DFT results

1. La3Rh2 in R-3: r2SCAN meta-GGA ρ 7.810 g/cm³, average nearest-neighbor distance 2.926 Å, lattice parameter along the a axis 8.980 Å, c 17.06 Å, ⟨dNN⟩ (Rh site, 9-fold coordination) 3.090 Å
2. CdHgSSe in P3m1: DFT (PBE) ρ 6.194 g/cm³, average nearest-neighbor distance 2.610 Å, lattice parameter along the a axis 4.318 Å, c 7.041 Å, ⟨dNN⟩ (Hg site, 4-fold coordination) 2.644 Å
3. delta′-niobium mononitride: DFT (PBE) ρ 8.272 g/cm³, average nearest-neighbor distance 2.215 Å, lattice parameter along the a axis 2.983 Å, c 5.569 Å, ⟨dNN⟩ (Nb site, 6-fold coordination) 2.215 Å; vs expt.: a = 2.968, c = 5.535 Å (δ (NbN II), hexagonal, X-ray powder diffraction); NbN (phase not stated): density = 8.41 g/cm³ (X-ray)
4. NbZrTi2O8 in P-4m2: DFT (PBEsol) ρ 5.522 g/cm³, average nearest-neighbor distance 1.971 Å, lattice parameter along the a axis 3.467 Å, c 10.20 Å, ⟨dNN⟩ (Nb site, 4-fold coordination) 1.958 Å
5. delta′-dititanium nitride: DFT (PBEsol) ρ 4.927 g/cm³, average nearest-neighbor distance 2.030 Å, lattice parameter along the a axis 4.106 Å, c 8.775 Å, ⟨dNN⟩ (Ti site, 3-fold coordination) 2.050 Å; vs expt.: a = 4.149, c = 8.786 Å (powder neutron diffraction); Ti2N (P42/mnm): density = 4.913 g/cm³ (X-ray density)
6. In₂SbP in P4̄m2: DFT (PBE) ρ 5.085 g/cm³, average nearest-neighbor distance 2.684 Å, lattice parameter along the a axis 4.449 Å, c 6.309 Å, ⟨dNN⟩ (Sb site, 4-fold coordination) 2.821 Å
7. NiIBr in R3m: rev-vdW-DF2 ρ 5.637 g/cm³, average nearest-neighbor distance 2.619 Å, lattice parameter along the a axis 3.798 Å, c 18.78 Å, ⟨dNN⟩ (I site, 3-fold coordination) 2.678 Å
8. Au₂Ag in P6₃/mmc: DFT (PBEsol) ρ 16.21 g/cm³, average nearest-neighbor distance 2.705 Å, lattice parameter along the a axis 4.640 Å, c 5.514 Å, ⟨dNN⟩ (Ag site, 11-fold coordination) 2.875 Å
9. Au₂PdIn in Pmmm: DFT (PBEsol) ρ 15.03 g/cm³, average nearest-neighbor distance 2.864 Å, lattice parameter along the a axis 4.026 Å, ⟨dNN⟩ (Pd site, 12-fold coordination) 2.886 Å
10. CaSrSn₂Se₆ in P4/mmm: r2SCAN meta-GGA ρ 4.782 g/cm³, average nearest-neighbor distance 2.834 Å, lattice parameter along the a axis 5.238 Å, c 10.62 Å, smallest separation between any tin atom and another atom 2.624 Å
11. WHfS4 in P3m1: rev-vdW-DF2 ρ 6.780 g/cm³, average nearest-neighbor distance 2.482 Å, lattice parameter along the a axis 3.430 Å, c 11.79 Å, ⟨dNN⟩ (S site, 3-fold coordination) 2.482 Å
12. Mn2SiMoO7 in Cm: DFT (PBEsol) ρ 4.268 g/cm³, average nearest-neighbor distance 1.764 Å, lattice parameter along the a axis 6.405 Å, cell length b 8.609 Å, c 4.985 Å, conventional unit-cell parameter β 101.7 °
13. Pb2ZrSnO6 in P4/mmm: DFT (PBEsol) ρ 8.630 g/cm³, average nearest-neighbor distance 2.210 Å, lattice parameter along the a axis 4.122 Å, c 8.160 Å, ⟨dNN⟩ (Sn site, 6-fold coordination) 2.045 Å
14. Y4Sb2O in I4/mmm: DFT (PBE) ρ 5.956 g/cm³, lattice parameter along the a axis 4.502 Å
15. SnWSe₅ in I4mm: DFT (PBE) ρ 3.483 g/cm³, average nearest-neighbor distance 2.471 Å, lattice parameter along the a axis 6.392 Å, c 16.28 Å, ⟨dNN⟩ (Sn site, 5-fold coordination) 2.973 Å
16. SnPSe3 in C2/m: rev-vdW-DF2 ρ 4.528 g/cm³, average nearest-neighbor distance 2.382 Å, lattice parameter along the a axis 6.886 Å, cell length b 12.17 Å, c 7.128 Å, conventional unit-cell parameter β 108.3 °; vs expt.: SnPSe3 (phase not stated): density = 5.11 g/cm³ (monoclinic)
17. HfVO4 in I-4m2: DFT (PBEsol) ρ 6.560 g/cm³, average nearest-neighbor distance 1.955 Å, lattice parameter along the a axis 3.860 Å, c 9.968 Å, smallest separation between any vanadium atom and another atom 1.935 Å
18. cubic SrTiO3 in Pm-3m, +0.8% uniaxial strain along [110]: DFT (PBEsol) ρ 5.143 g/cm³, average nearest-neighbor distance 2.108 Å, shortest Ti–neighbor distance in the first coordination shell 1.943 Å, maximum first-shell bond length around titanium 1.952 Å, mean transverse strain ε_trans -0.192 %; vs expt.: unstrained SrTiO3 (Pm-3m): density = 5.13 g/cm³ (synthetic)
19. K₅AgS₃ in P6̄2m: DFT (PBEsol) ρ 2.301 g/cm³, average nearest-neighbor distance 2.854 Å, lattice parameter along the a axis 8.462 Å, c 4.649 Å, d_avg (S site to first-shell neighbours) 2.477 Å
20. cubic perovskite potassium cadmium fluoride: DFT (PBE) ρ 3.889 g/cm³, average nearest-neighbor distance 2.418 Å, lattice parameter along the a axis 4.465 Å, ⟨dNN⟩ (K site, 12-fold coordination) 3.158 Å
21. rutile-type manganese difluoride: DFT (PBE) ρ 3.815 g/cm³, average nearest-neighbor distance 2.119 Å, lattice parameter along the a axis 4.936 Å, c 3.320 Å, ⟨dNN⟩ (Mn site, 6-fold coordination) 2.142 Å; vs expt.: density = 3.93 g/cm³ (tetragonal), a = 4.87, c = 3.28 Å (rutile)
22. Pb2Sc2Te5 in Cm: DFT (PBEsol) ρ 6.686 g/cm³, average nearest-neighbor distance 2.929 Å, lattice parameter along the a axis 13.33 Å, cell length b 6.145 Å, c 9.516 Å, conventional unit-cell parameter β 133.3 °
23. WReSe₂Te₂ in P3m1: rVV10 ρ 9.022 g/cm³, average nearest-neighbor distance 2.634 Å, lattice parameter along the a axis 3.507 Å, c 13.54 Å, ⟨dNN⟩ (Re site, 6-fold coordination) 2.646 Å
24. ZnNiC₂O₆ in R3̄: DFT (PBE) ρ 4.255 g/cm³, average nearest-neighbor distance 1.462 Å, lattice parameter along the a axis 4.680 Å, c 15.07 Å, ⟨dNN⟩ (Zn site, 6-fold coordination) 2.144 Å
25. Li3SbTe4 in P-43m: DFT (PBE) ρ 3.405 g/cm³, average nearest-neighbor distance 2.792 Å, lattice parameter along the a axis 6.829 Å, ⟨dNN⟩ (Te site, 4-fold coordination) 2.851 Å
26. GaSb₃N₄ in P4̄3m: DFT (PBE) ρ 5.955 g/cm³, average nearest-neighbor distance 2.137 Å, lattice parameter along the a axis 5.154 Å, ⟨dNN⟩ (Sb site, 4-fold coordination) 2.304 Å
27. Na₂CuInP₂ in P4̄m2: DFT (PBE) ρ 3.909 g/cm³, average nearest-neighbor distance 2.732 Å, lattice parameter along the a axis 4.134 Å, c 7.116 Å, ⟨dNN⟩ (Cu site, 12-fold coordination) 2.938 Å
28. LiCuHgI₄ in P222: DFT (PBE) ρ 4.998 g/cm³, average nearest-neighbor distance 2.704 Å, lattice parameter along the a axis 6.316 Å, cell length b 6.387 Å, c 6.413 Å, ⟨dNN⟩ (Li site, 4-fold coordination) 2.797 Å
29. VNb₃S₄Se₄ in P3m1: PBE+D3(BJ) ρ 5.511 g/cm³, average nearest-neighbor distance 2.491 Å, lattice parameter along the a axis 3.332 Å, c 24.25 Å, ⟨dNN⟩ (V site, 6-fold coordination) 2.441 Å
30. RuCu in P3m1: DFT (PBEsol) ρ 10.81 g/cm³, average nearest-neighbor distance 2.577 Å, lattice parameter along the a axis 2.626 Å, c 16.94 Å, ⟨dNN⟩ (Cu site, 12-fold coordination) 2.613 Å
31. tetragonal perovskite LiLaTi₂O₆: DFT (PBE) ρ 4.753 g/cm³, average nearest-neighbor distance 2.089 Å, lattice parameter along the a axis 3.873 Å, c 7.863 Å, ⟨dNN⟩ (Li site, 12-fold coordination) 2.809 Å
32. In₃GaP₄ in Pmm2: DFT (PBEsol) ρ 4.659 g/cm³, average nearest-neighbor distance 2.452 Å, lattice parameter along the a axis 4.073 Å, cell length b 8.164 Å, c 5.767 Å, ⟨dNN⟩ (P site, 4-fold coordination) 2.499 Å